DFT results

We ran DFT-PBEsol on Ni5Al in P-62m and found that its bulk modulus B0 is 212 GPa.
We ran DFT-HSE06 on Mo8 Ta2 W1 in C2/m and found that its DOS near EF (about ±0.4 eV) is 0.387 states/eV per atom.
When Cu1 Ge2 O7 Sr2(100) in P-421m (slab thickness = 8.3 Å) is calculated with DFT-r2SCAN, the mean nearest-neighbour distance is 1.848 angstrom, the vertical distance between the film's topmost and bottommost nuclei is 6.854 angstrom and the min. internuclear distance is 1.676 angstrom.
We ran HSE12s on the (010) surface of Rb2CuVS4 in Fddd (9.9 Å film) and found that its electron affinity χ is 3.47 eV.
We ran DFT-r2SCAN on the (100) surface of CsSrCl3 in P4/mbm (11.6 Å film) and found that its electron affinity χ is 1.70 eV.
When Ag substituting for Al (site 4 of 4) in Mo3Al8 in C2/m (1 in 24) is calculated with optB88-vdW (remark: doubtful: it includes the strain energy of another functional's geometry), the energy of substitution is 2.08 eV.
When Cu1 Sc1 Se2(11-20) in P3m1 (slab thickness = 7.8 Å) is calculated with DFT-r2SCAN, the electron affinity χ is 3.69 eV.
When Ca4 P1 Sn1 in P4/mmm is calculated with DFT-r2SCAN, the computed bandgap is 0.00 eV.
When substitutional gold on the magnesium site in ordered Mg0.25Zn0.75S in I-42m (on 1 of 4 sublattice sites) is calculated with DFT-r2SCAN, the unit cell dimension a is 5.427 angstrom, the c lattice constant is 11.00 angstrom, the avg. dopant–NN distance (4 neighbors) is 2.468 angstrom and the atomic volume change ΔΩ/Ω0 is -0.113 %.
We ran HISS on Mn substituting for Bi in MgBi2O6 in P42/mnm (1 in 8) and found that its computed largest spacing between adjacent energy levels near the Fermi level is 0.778 eV, its computed HOMO-LUMO gap is 0.767 eV, its total magnetization of the cell is 2 Bohr magnetons and its maximum local spin moment is 2.766 Bohr magnetons. Experimentally, undoped MgBi2O6 (P42/mnm) has an optical gap of 1.8 eV (diffuse reflectance).
We ran DFT-PBEsol on the (100) surface of CaBiO2I in I4mm (8.0 Å film) and found that its electron affinity χ is 3.03 eV.
When BaSrPt in F-43m is calculated with DFT-HSE06, the computed HOMO-LUMO gap is 0.000 eV.
We ran PBEsol+SOC on Mn2 Si2 Y1 in I4/mmm and found that its DOS near EF (about ±0.2 eV) is 0.538 states/eV per atom, its maximum local spin moment is 1.784 Bohr magnetons and its maximum magnitude of the site-projected orbital moment is 0.028 Bohr magnetons. In the lab, it shows an ordered moment of 2.4 μB (for Mn, 80 K, neutron powder diffraction).
When La2 Mg1 Mn1 O6 in R-3 is calculated with DFT-HSE06, the computed largest spacing between adjacent energy levels near the Fermi level is 3.912 eV, the computed HOMO-LUMO gap is 3.912 eV and the maximum local spin moment is 2.718 Bohr magnetons.
We ran DFT-HSE06 on a neutral vacancy on the nickel sublattice in La1 Ni2 Sc1 Sn2 in C2/m (periodic cell with 24 atoms) and found that its DOS near EF (about ±0.4 eV) is 0.416 states/eV per atom.
When GaBP2 in P3m1 is calculated with DFT-HSE06, the computed largest spacing between adjacent energy levels near the Fermi level is 0.969 eV and the computed HOMO-LUMO gap is 0.969 eV.
We ran HSE06+D3(BJ) on I2 Si1 Y2 in R-3m and found that its computed bandgap is 0.47 eV.
We ran DFT-PBEsol on Ni6 Se1 Sn1 Te1(100) in I4mm (slab thickness = 3.7 Å) and found that its γ_surf is 1.39 J m⁻².
We ran PET-OMat-S (machine-learned potential) on a neutral vacancy on the nickel sublattice (site 3 of 3) in Fe1 Ni5 Pt2 in Cmmm (32-atom host supercell, chemical potentials taken from the elemental phases) and found that its defect formation energy is 1.10 eV.
When Ta5W2VC8 in Cm is calculated with DFT-HSE06, the DOS near EF (about ±0.4 eV) is 0.261 states/eV per atom.
When Mg1 O3 Zr1(11-20) in R-3 (slab thickness = 8.0 Å) is calculated with MACE-MPA-0 (machine-learned potential), the γ_surf is 1.29 J m⁻².
We ran DFT-PBEsol on As substituting for Te (next to 4 Cd) in Cd3HgSeTe3 in P3m1 (1 in 12) and found that its computed HOMO-LUMO gap is 0.000 eV.
When Hf1 Mo1 Zn1 Zr1(110) in P4mm (slab thickness = 9.5 Å) is calculated with DFT-r2SCAN, the workfunction is 4.36 eV.
We ran r²SCAN+SOC on Pb3 Se4 Zn1 in Pm-3m (remark: doubtful: the cell and its end members may not have kept one structure) and found that its ΔE_mix vs. Fm-3m PbSe and Fm-3m ZnSe is 118.7 meV atom⁻¹.